Simulation summary

ε-InSe (P$\bar{6}$m2) | PET-OMat-S+D3(BJ) (machine-learned potential) | G$_{VRH}$ 14.98 GPa | modulus of elasticity (Hill average) 38.38 GPa | relative energy vs. the P63/mmc polymorph -0.03 meV per atom | ν$_{H}$ 0.281
löllingite (FeAs$_{2}$) | PET-MAD-S 1.6 (machine-learned potential) | G$_{VRH}$ 118.8 GPa | modulus of elasticity (Hill average) 276.5 GPa | ν$_{H}$ 0.163 | polycrystalline longitudinal elastic wave velocity v$_{l}$ 6.234 km s⁻¹ | isotropic aggregate V$_{S}$ 3.955 km s⁻¹ | θ$_{D}$^el 525.3 K [experiment: Debye temperature = 510 K (single crystal, calorimetric, specific heat)]
simple cubic Ge (Pm$\bar{3}$m) | GFN1-xTB (tight binding) | G$_{VRH}$ 28.09 GPa | modulus of elasticity (Hill average) 76.89 GPa | C$_{11}$ 145.3 GPa | C$_{12}$ 73.42 GPa | C$_{44}$ 23.81 GPa | ν$_{H}$ 0.368 [experiment: Ge (Fd-3m): shear modulus = 56.4 GPa (treated as isotropic solid), Young's modulus = 138 GPa, Poisson's ratio = 0.28]
Ti$_{4}$GeCSn$_{2}$ (Pm) | PET-OMat-S (machine-learned potential) | G$_{VRH}$ 26.45 GPa | modulus of elasticity (Hill average) 37.64 GPa
zinc-blende GaSb (F$\bar{4}$3m) | r2SCAN | G$_{VRH}$ 31.86 GPa | modulus of elasticity (Hill average) 79.42 GPa | C$_{11}$ 83.46 GPa | C$_{12}$ 36.54 GPa | C$_{44}$ 39.10 GPa [experiment: shear modulus = 34.2 GPa (isotropic average of measured elastic constants), Young's modulus = 76 GPa (cubic, 298 K), C11 = 88.5 GPa (cubic, 298 K), C12 = 40.33 GPa (cubic, single crystal, 298 K), C44 = 43.16 GPa (single crystal, 298 K)]
NaC (I4$_{1}$/acd) | PBEsol | G$_{VRH}$ 15.69 GPa | modulus of elasticity (Hill average) 40.27 GPa | C$_{11}$ 50.10 GPa | C$_{12}$ 26.87 GPa | C$_{13}$ 17.10 GPa
Cd$_{4}$Sn$_{2}$S$_{4}$TeSe (Amm2) | PET-OMAD-S (machine-learned potential) | G$_{VRH}$ 17.40 GPa | modulus of elasticity (Hill average) 46.49 GPa | ν$_{H}$ 0.336 | polycrystalline longitudinal elastic wave velocity v$_{l}$ 3.373 km s⁻¹ | isotropic aggregate V$_{S}$ 1.677 km s⁻¹ | θ$_{D}$^el 197.5 K
Ga4Al2P5As (Pmm2) | GFN1-xTB (tight binding) | G$_{VRH}$ 35.10 GPa | modulus of elasticity (Hill average) 89.71 GPa | ν$_{H}$ 0.278 | Vickers hardness (empirical model) 5.299 GPa | polycrystalline longitudinal elastic wave velocity v$_{l}$ 5.710 km s⁻¹ | isotropic aggregate V$_{S}$ 3.166 km s⁻¹